Simulation summary

## magnesium orthogermanate in Imma, 8 GPa
rigid-ion Morse (force field) results
volume: 10 Å³/atom
observed: Mg2GeO4 (Fd-3m) at ambient pressure: volume = 10.01 Å³/atom (diffraction)

## Li7TaO6 in R3
r2SCAN results
volume: 9 Å³/atom

## BAl3N2As2 in Cm
r2SCAN results
volume: 14 Å³/atom

## Nb3Mo2 in I4/mmm
HSE06 results
volume: 17 Å³/atom